Compound, Symmetry, System, Method, Remark, Result, experiment
cubic CsPbF3, Pm-3m, -, PET-OMat-S+D3(BJ) (machine-learned potential), -, lowest optical phonon at the zone centre (negative if imaginary) 22.73 cm⁻¹, -
LiOH, "R3m, rhombohedral", -4.5% axial strain along [0001] at fixed cross-section, r2SCAN, without LO-TO splitting, highest zone-center phonon 3723 cm⁻¹, "unstrained LiOH (P4/nmm): highest zone-centre phonon 3678 cm⁻¹ (powder, infrared absorption)"
MnOsAl4, P4/mmm, -, PBE, -, largest spin moment on one atom 1.890 μB, -
Mn6CuAl, "P4/mmm, tetragonal", lattice parameters set to Ni6CuAl values, PBEsol, doubtful, magnetic moment 0.72 μB per atom, -
Sb2Se3, "Pnma, orthorhombic", under uniaxial strain of +1% in the [010] direction, PET-MAD-S 1.6+D3(BJ) (machine-learned potential), -, "energy relative to the unstrained cell 0.464 meV/atom; uniaxial stress, positive in tension 0.532 GPa", -
Zr2CO, "P63/mmc, hexagonal", -, SevenNet-0 (machine-learned potential), without LO-TO splitting, highest zone-center phonon 530 cm⁻¹, -
ordered HfSi0.5Ge0.5O4, "Pmmm, orthorhombic", -, PBE, doubtful: it includes the strain energy of another functional's geometry, formation energy -2.64 eV per atom, -
SnGe9Si6, P3m1, -, PBE, -, volume 23.2 Å³ per atom, -
MnTe, "P63/mmc, hexagonal", biaxially strained by +1.5% in the (11-20) plane, LDA, doubtful, density of states within about 0.2 eV of the Fermi level 0.195 states/eV per atom, -
MnS, "Cmc21, orthorhombic", -, PBE, doubtful, hole mass (harmonic mean over directions) 1.153 m_e, -
Ba2ZrSnO6, "P4/mmm, tetragonal", -, MS2, doubtful: it includes the strain energy of another functional's geometry, formation energy -3.00 eV per atom, -
Pt3NiSi4, "Pm, monoclinic", -, PET-OMat-S (machine-learned potential), -, volume 14.5 Å³ per atom, -